formula, symmetry, system, functional, mean atomic volume [A^3/atom], observed
Sr4Ir4TlCdSi2, I4mm, -, HSE06 hybrid DFT, 24.5, -
intermetallic Pt₂AgCu₃, No. 123, -, HISS, 13.9, -
W₂SeS₂Te, No. 1, -, r²SCAN+D3(BJ), 20.6, -
cobalt silver silicide Co₂AgSi₂, No. 127, -, MACE-MPA-0 (machine-learned potential), 12.3, -
intermetallic WRu₃, No. 194, -, SevenNet-l3i5 (machine-learned potential), 14.4, -
scandium tantalum oxide ScTaO₄, No. 119, uniaxially strained by -1.5% along [001], DFT-LDA, 12.6, -
HfZrSe2Te2, C2/m, -, r²SCAN+D3(BJ), 28.6, -
M-type LuTaO₄, -, -, r2SCAN meta-GGA, 11.8, LuTaO4 (P2/c): volume = 11.92 Å³/atom (diffraction)